With rev-vdW-DF2, we obtain for Bi2Te3 (space group C2/m) a mean atomic volume of 34.0 Å3/atom. When Bi2Te3 (R-3m) is measured, the volume is 33.95 Å³/atom (diffraction). With HSE06, we obtain for Ga3N2P (space group R32) (remark: doubtful) a hole conductivity effective mass (directional harmonic mean) of 1.925 m₀. With r2SCAN, we obtain for SnInPd3Ni3 (space group Pm) (-1% biaxial strain in the (010) plane) a density of states within about 0.2 eV of the Fermi energy of 0.784 states/eV per atom, an elastic strain energy of 2.736 meV per atom and a direction-averaged in-plane stress σip (positive for tension) of -2.965 GPa. Calculations on CoMnGe (space group P6_3/mmc) (-0.75% uniaxial strain along [11-20]) with HISS yield a density of states within about 0.2 eV of the Fermi energy of 0.211 states/eV per atom, a spin polarization near EF of -4.67 % and a largest on-site spin moment of 3.888 Bohr magnetons. When CoMnGe (hexagonal Ni2In-type, P63/mmc) is measured, the ordered moment is 2.4 μB (for Mn, NMR). With r2SCAN, we obtain for Al4Cu2AgIr (space group P3m1) (+1.6% uniaxial strain along [0001]) a density of states within about 0.2 eV of the Fermi energy of 0.221 states/eV per atom, an elastic strain energy of 2.782 meV per atom and a uniaxial tensile stress (negative in compression) of 3.470 GPa. With HSE06, we obtain for orthorhombic ZnGeN2 (space group Pna21) (+1% uniaxial strain along [001]) a calculated band gap of 3.17 eV. Experiment gives unstrained ZnGeN2 (Pna21) a band gap of 3.2 eV. Calculations on 3R-WS2 (space group R3m) (+4.5% shear strain between [1-100] and [11-20]) with LDA (remark: doubtful) yield a conduction-band effective mass of 0.56 m₀. With sX-LDA, we obtain for Ti2VSSe5 (space group P3m1) (on the lattice of Hf2VSSe5) a calculated band gap of 0.00 eV. With SevenNet-l3i5 (machine-learned potential), we obtain for PuCl3 (space group P63/mmc) (remark: without LO-TO splitting) a top zone-centre optical mode of 275 cm-1. Calculations on Ni2Cu4Au (space group P-1) with LDA (VWN) yield a calculated band gap of 0.00 eV. With HSE06, we obtain for InPd2Y2 (space group P4/mbm) (on the lattice of Np2Pd2In) a calculated band gap of 0.00 eV. With r2SCAN, we obtain for Hf3Fe (space group Pnma) a calculated density of 12.79 g/cc, a ⟨dNN⟩ of 2.486 Å, an a-axis length of 6.111 Å, a unit cell dimension b of 8.879 Å and a cell parameter along the c axis of 5.658 Å.